In the lab, unstrained CoO (Fm-3m) shows a volume of 9.65 Å³/atom (diffraction). Within rigid-ion Morse (force field), rock-salt CoO in Fm-3m (-0.8% biaxial strain in the (110) plane) (remark: not the ground state) is found to have an average volume per atom of 9.4 A^3/atom. AlB2-type NbB2 in P6/mmm was studied in DFT-PBEsol, where its average volume per atom equals 9.1 A^3/atom. CaCu4In in F-43m (+1% biaxial strain in the (110) plane) was studied in DFT-r2SCAN, where its average volume per atom equals 15.7 A^3/atom. CuPS3 in #2 was studied in DFT-PBEsol, where its average volume per atom equals 21.4 A^3/atom. Within DFT-PBEsol, BaSr3Hf4O12 in #38 is found to have an average volume per atom of 13.7 A^3/atom. Ca2Au2AsSb in #156 was studied in MACE-MPA-0 (machine-learned potential), where its average volume per atom equals 24.2 A^3/atom. Within PET-OMAD-S+D3(BJ) (machine-learned potential), Ga7AlAs2Sb6 in #6 (+0.8% equibiaxial strain in (001)) is found to have an average volume per atom of 26.3 A^3/atom. Within vdW-DF3-opt2, Ca2Pt2Zn in #71 is found to have an average volume per atom of 20.6 A^3/atom. Within r²SCAN+D3(BJ), C6H17PN2O5 in #2 is found to have an average volume per atom of 7.7 A^3/atom. Fe2Co2Pd4As3P in Fmm2 was studied in DFT-PBEsol, where its average volume per atom equals 13.2 A^3/atom. Within DFT-PBEsol, La3Cu3Sb4 in #220 (at a pressure of 6 GPa) is found to have an average volume per atom of 21.7 A^3/atom. CsS3Cl in #160 was studied in DFT-PBEsol, where its average volume per atom equals 39.3 A^3/atom. nickel trialuminide in #47 was studied in EAM (force field), where its average volume per atom equals 13.9 A^3/atom. Hf2PdN in #63 (under uniaxial strain of +1% in the [100] direction) was studied in DFT-r2SCAN, where its average volume per atom equals 15.0 A^3/atom. Within DFT-HSE06, LiAgPbSe2 in #13 is found to have an average volume per atom of 24.9 A^3/atom. PbBiAsSe5 in P-1 was studied in DFT-r2SCAN, where its average volume per atom equals 29.5 A^3/atom. barium rhodate in #194 was studied in vdW-DF2, where its average volume per atom equals 15.8 A^3/atom. When unstrained LaVO4 (P21/c) is measured, the volume is 13.91 Å³/atom (diffraction). Within DFT-r2SCAN, tetragonal LaVO4 in I41/amd (+0.75% biaxial strain in the (001) plane) is found to have an average volume per atom of 15.4 A^3/atom. Sr3Ca3As4Bi2 in #189 was studied in DFT-r2SCAN, where its average volume per atom equals 31.6 A^3/atom. In the lab, unstrained PtSe2 (P-3m1) shows a volume of 20.18 Å³/atom (diffraction). Within rev-vdW-DF2, 1T-platinum(IV) selenide in #164 (under uniaxial strain of -1% in the [11-20] direction) is found to have an average volume per atom of 20.5 A^3/atom. KRb5Ag2Br4 in #12 (under uniaxial strain of -1.5% in the [100] direction) was studied in DFT-PBEsol, where its average volume per atom equals 40.7 A^3/atom. Experimentally, unstrained WO3 (P21/c) has a volume of 13.22 Å³/atom (diffraction). WO3 in Pbcn (+1.2% uniaxial strain along [001]) was studied in PET-OMat-S (machine-learned potential), where its average volume per atom equals 14.5 A^3/atom. Within DFT-r2SCAN, Pt5Zn3 in #65 is found to have an average volume per atom of 14.6 A^3/atom. Fe14CoCd in Cmmm (+2.4% biaxial strain in the (001) plane) was studied in DFT-PBEsol, where its average volume per atom equals 11.8 A^3/atom.